[HSE06+D3(BJ)] ordered Zr0.5Ti0.5Se1.75S0.25 (Cm): energy of formation = -1.4 eV/atom
[DFT (PBEsol)] ordered In0.375Ga0.625P0.25As0.75 (R3m): energy of formation = -0.2 eV/atom
[r²SCAN+D3(BJ)-ATM] Ca3PF3 (P21/m): energy of formation = -3.1 eV/atom
[DFT (PBEsol)] TlGaCl5F (P1): energy of formation = -1.1 eV/atom
[DFT (LDA)] ZrTaMo2 (Fm-3m): energy of formation = -0.1 eV/atom
[DFT (r2SCAN)] Ti2VMo2 (R-3m): energy of formation = -0.1 eV/atom
[hybrid DFT (HSE06)] V3Ni2 (I4/mmm): energy of formation = -0.1 eV/atom
[SevenNet-0 (machine-learned potential)] NiAs-type MgTe (P63/mmc): energy of formation = -0.8 eV/atom; vs measured: MgTe (P63mc): formation enthalpy -208 kJ/mol (powder, tabulated experimental enthalpy)
[hybrid DFT (HSE06)] YAg5 (F-43m): energy of formation = -0.2 eV/atom
[DFT (PBEsol)] Co3In2B2 (Cmmm): energy of formation = -0.1 eV/atom
[BEEF-vdW] Co2Al2Ge (P-3m1): energy of formation = -0.4 eV/atom
[rVV10] Ti3TeO5 (P31m): energy of formation = -2.6 eV/atom
[vdW-DF-cx] ordered HgS0.2Se0.8 (I-4) (remark: doubtful: it includes the strain energy of another functional's geometry): energy of formation = -0.3 eV/atom
[r²SCAN+rVV10] V3W5 (Im-3m): energy of formation = -0.1 eV/atom
[DFT (PBEsol)] Sr2IrRhIn4 (Amm2): energy of formation = -0.5 eV/atom
[SevenNet-l3i5 (machine-learned potential)] GaAlB2Sb4 (Pmm2): energy of formation = 0.2 eV/atom
[PET-OMat-S (machine-learned potential)] Nb3Co2In3 (P-62m): energy of formation = 0.0 eV/atom
[hybrid DFT (HSE06)] BaGa2Te4 (Cccm): energy of formation = -1.0 eV/atom
[RPA@r²SCAN] AlNbO4 (Cmmm): energy of formation = -3.0 eV/atom
[SOGGA] TiVAs (P4/nmm): energy of formation = -0.5 eV/atom
[DFT (PBEsol)] MgBePb2P4 (I-4): energy of formation = 0.0 eV/atom
[r²SCAN+rVV10] La4NiIn3 (Pmm2): energy of formation = -0.5 eV/atom
[rVV10] SnCl3 (R-3): energy of formation = -1.0 eV/atom
[PET-OMat-S (machine-learned potential)] Co2NiGe2 (R3m): energy of formation = -0.1 eV/atom